DFT results

LiYSe2 (P3m1, trigonal) by PBEsol => lowest optical phonon at the zone centre (negative if imaginary) 105.9 cm⁻¹, mean electronic relative permittivity 6.034, long-wavelength refractive index (mean over directions) 2.456, birefringence (extraordinary less ordinary index) -0.387
InGaAlN3 (P3m1, trigonal), -1% biaxial strain in the (11-20) plane by B1WC => theoretical band gap 1.94 eV
CrMoNi8 (P4/m, tetragonal) by MS-B86bl => formation energy 0.00 eV per atom
YIr2Ga2 (I4/mmm) by MACE-MPA-0 (machine-learned potential) => lowest optical phonon at the zone centre (negative if imaginary) 92.30 cm⁻¹
Bi4O7 (P-1), +3% biaxial strain in the (100) plane, other dimensions held by HSE06 => theoretical band gap 2.24 eV; vs observed: unstrained Bi4O7 (P-1): band gap 1.82 eV (powder, UV-vis diffuse reflectance)
Pt2Te2SeS (Pm, monoclinic) by PET-OMat-S (machine-learned potential) => formation energy -0.37 eV per atom
MgCdZn3S5 (R3m, rhombohedral), +1% biaxial strain in the (0001) plane by PBEsol (remark: without LO-TO splitting) => highest zone-center phonon 386 cm⁻¹
β-TeO3, -1.2% biaxial strain in the (0001) plane by r2SCAN => strain normal to the (0001) plane 0.766 %
Ca2SrBr6 (P-62m, hexagonal) by vdW-DF2 => theoretical band gap 3.58 eV
Al5C3N (P6_3mc, hexagonal), +2% biaxial strain in the (0001) plane by r2SCAN => energy relative to the unstrained cell 12.14 meV/atom, mean in-plane stress, positive in tension 8.270 GPa
In3AuSb4 (I-42m, tetragonal) by MACE-MPA-0 (machine-learned potential) => bulk modulus 41 GPa
InGa2AlP4 (P3m1, trigonal) by HSE06 => theoretical band gap 1.85 eV
PdCu2Sn2 (P-6m2) by PBEsol => elastic constant C33 229.6 GPa, elastic constant C44 28.93 GPa, Drude plasma energy (mean over directions) 5.760 eV, Drude plasma energy (in the basal plane) 6.110 eV, Drude plasma energy (along c) 4.986 eV, resistivity times mean free path, ρλ (mean over directions) 13.72 10⁻¹⁶ Ω m²
Al4NP3 (Amm2, orthorhombic) by MACE-MPA-0 (machine-learned potential) => shear modulus (Hill average) 44.26 GPa, Young's modulus (Hill average) 115.4 GPa, Poisson's ratio (Hill average) 0.304, Vickers hardness (empirical estimate) 6.683 GPa, longitudinal speed of sound in a polycrystal 7.916 km/s, transverse speed of sound in a polycrystal 4.202 km/s
InGaAs2 (P3m1, trigonal) by HSE06 => theoretical band gap 0.50 eV; vs observed: Ga0.5In0.5As (alloy): band gap 0.8 eV (polycrystal, 100 K, direct, n = 5e16 to 2.5e18 cm-3, photoconductivity)
Ti4RhPd (P4/mmm, tetragonal) by PBEsol => volume 15.2 Å³ per atom
Cs5AuS2Se (P4/mmm) by r2SCAN => theoretical band gap 1.88 eV
ZrGeO4 (Cmmm, orthorhombic), +1.5% biaxial strain in the (001) plane by HSE06+BSE => refractive index at 589 nm with excitons 2.148
NiAl (Pmmn, orthorhombic) by HSE12s => volume 12.2 Å³ per atom; vs observed: NiAl (Pm-3m): volume 11.96 Å³/atom (diffraction)
PdCuMg2 (P4/mmm, tetragonal) by r2SCAN (remark: doubtful) => density of states within about 0.2 eV of the Fermi level 0.290 states/eV per atom, mean Fermi velocity 9.793 10⁵ m/s
GaB2P3 (P3m1), +0.8% biaxial strain in the (0001) plane by r2SCAN => lowest optical phonon at the zone centre (negative if imaginary) 116.4 cm⁻¹
MgPd2Al (Fm-3m, cubic) by PBEsol (remark: without LO-TO splitting) => highest zone-center phonon 307 cm⁻¹
TaV2N3 (R32, rhombohedral) by r2SCAN => density 9.633 g/cm³, mean distance to the nearest neighbour 2.100 Å, lattice constant a 4.873 Å, lattice constant c 8.169 Å, mean distance from the V site to its 6 nearest neighbours 2.117 Å
Sn2TeS3 (R-3m, rhombohedral) by HSE06 => volume 26.2 Å³ per atom
ScSnTe (P4/nmm, tetragonal), +0.5% biaxial strain in the (001) plane by PBEsol => lattice constant a 4.072 Å, lattice constant c 8.814 Å, density 6.618 g/cm³, mean distance to the nearest neighbour 2.964 Å, shortest distance from Te to its first shell of neighbours 3.006 Å, longest distance from Te to its first shell of neighbours 3.061 Å
NbSiC2 (P6_3mc, hexagonal) by HSEsol+SOC => density of states within about 0.2 eV of the Fermi level 0.325 states/eV per atom
BeCd5Se2Te4 (P3m1, trigonal) by PET-OMat-S (machine-learned potential) (remark: without LO-TO splitting) => highest zone-center phonon 443 cm⁻¹
CdHgZn2Se4 (P3m1, trigonal) by DD-PBE0 => theoretical band gap 0.95 eV
Cs2Mg2SbBi (P4mm, tetragonal) by optPBE-vdW => electron effective mass 0.27 electron masses
Al3PBiSb (P3m1) by PET-OMAD-S (machine-learned potential) => bulk modulus 55 GPa
Ge3Si2C3 (Fmm2, orthorhombic) by PET-OMat-S (machine-learned potential) => volume 13.6 Å³ per atom
RuAsP (Pmn21) by PBEsol => electron effective mass 0.68 electron masses